Simulation summary

With rVV10, we obtain for Sn2PtS4Se2 [P3m1] a C44 of 11.88 GPa and a Poisson's ratio from the Hill-averaged bulk and shear moduli of 0.277.

With hybrid DFT (HSE06), we obtain for cubic perovskite lithium metatantalate a calculated min. direct gap of 4.659 eV. Experimentally, LiTaO3 (R3c) has a smallest direct gap of 4.9 eV (298 K).

With DFT (LDA), we obtain for KTlS2 [I4/mcm] a calculated bandgap energy of 1.28 eV.

Calculations on SnNiSc [No. 186] with DFT (PBEsol) yield a cell volume per atom of 17.7 Å³/atom. Measurements on SnNiSc (Pnma) find a volume of 18.03 Å³/atom (diffraction).

Calculations on ZrSnS2Te2 [P3m1] (+1.5% uniaxial strain along [11-20]) with HSE06+D3(BJ) yield a N(E) within ~0.2 eV of EF of 0.081 states/eV per atom, an E_strained − E_unstrained of 1.157 meV/atom and a σ_uniaxial (tensile > 0) of 1.085 GPa.

With evGW@r²SCAN, we obtain for NaHBrI [Pm] a calculated min. direct gap of 6.858 eV.

With rVV10, we obtain for tellurium disulfide (TeS2) [No. 5] (+6.75% shear strain between [001] and [010]) (remark: doubtful: it relaxed to a cell whose proportions differ from the given one's by over 8%; without LO-TO splitting) a highest Γ-point phonon frequency of 360 cm⁻¹.

Calculations on Zn5CdSe2Te4 [No. 156] with PET-OMAD-S (machine-learned potential) yield an arithmetic mean of the Voigt and Reuss shear moduli of 21.53 GPa, a VRH-averaged elastic modulus E of 56.54 GPa, a C11 of 79.88 GPa, a C12 of 38.20 GPa, a C13 of 30.47 GPa and a C33 of 96.21 GPa.

Calculations on Ni4Pt3Co [No. 123] with EAM (force field) yield an arithmetic mean of the Voigt and Reuss shear moduli of 54.29 GPa, a VRH-averaged elastic modulus E of 148.9 GPa, a C11 of 281.2 GPa, a C12 of 139.6 GPa, a C13 of 177.6 GPa and a C33 of 203.5 GPa.

Calculations on Mo3V [No. 71] with DFT (r2SCAN) yield a unit cell dimension a of 4.393 Å, a unit-cell parameter b of 4.394 Å, a lattice parameter c of 6.214 Å, a volumetric mass density of 9.378 g/cm3, a mean nearest-neighbor separation of 2.691 Å and a V–neighbour distance averaged over the 8 closest atoms of 2.691 Å.

Calculations on CaBeZn2S4 [P3m1] with hybrid DFT (HSE06) (remark: without LO-TO splitting) yield a highest Γ-point phonon frequency of 605 cm⁻¹.

With DFT (PBEsol), we obtain for NbP [Pnma] a volumetric mass density of 6.481 g/cm3, a mean nearest-neighbor separation of 2.482 Å, a unit cell dimension a of 5.967 Å, a unit-cell parameter b of 3.298 Å, a lattice parameter c of 6.451 Å and an average distance from the Nb site to its 6 nearest neighbors of 2.563 Å. In experiments on NbP (tetragonal, I41md), the density is 6.5 g/cm³ (298 K).

With hybrid DFT (HSE06), we obtain for BaLa2Se3 [P-3m1] (+2.4% shear strain between [11-20] and [0001]) a calculated bandgap energy of 0.00 eV.

With rVV10, we obtain for ordered Zr0.25Ti0.75Te2 [No. 166] a C44 of 4.75 GPa and a Poisson's ratio from the Hill-averaged bulk and shear moduli of 0.323.

With DFT (PBEsol), we obtain for InLi2AsS4 [No. 121] a calculated min. direct gap of 0.768 eV.

Calculations on chalcopyrite copper aluminium disulphide (+2% uniaxial strain along [001]) with hybrid DFT (HSE06) yield a calculated bandgap energy of 3.16 eV. Experiment gives unstrained CuAlS2 (chalcopyrite, I-42d) a band gap of 3.5 eV (298 K).

With hybrid DFT (HSE06), we obtain for Fe3Ge [Fm-3m] (+2.4% uniaxial strain along [111]) (remark: without LO-TO splitting) a highest Γ-point phonon frequency of 262 cm⁻¹.

With SCAN, we obtain for ScNi4Cd [F-43m] a formation enthalpy of -0.37 eV per atom.

Calculations on CrY2N [No. 166] (+1.5% biaxial strain in the (0001) plane) with DFT (LDA) yield a N(E) within ~0.2 eV of EF of 1.051 states/eV per atom, an average Fermi velocity of 2.075 10⁵ m/s, a near-EF spin polarization of -15.60 % and a highest spin moment of any atom of 3.602 μB.

Calculations on Ta2Ba3O8 [No. 166] with HSEsol yield a calculated min. direct gap of 5.974 eV.

With DFT (LDA), we obtain for SnHf2S2Se4 [No. 156] (remark: doubtful: the gap is so narrow that the bands may be inverted) an average electron effective mass of 0.42 m_e.

Calculations on CdZn4Se4Te [R3m] (+1.6% biaxial strain in the (11-20) plane, other dimensions held) with SOGGA yield a calculated bandgap energy of 0.00 eV.

Calculations on GaCu2Ca2 [No. 12] with HSE12s yield a N(E) within ~0.4 eV of EF of 0.380 states/eV per atom.

Calculations on AlCuRuPt [No. 131] with DFT (PBEsol) (remark: without LO-TO splitting) yield a highest Γ-point phonon frequency of 375 cm⁻¹.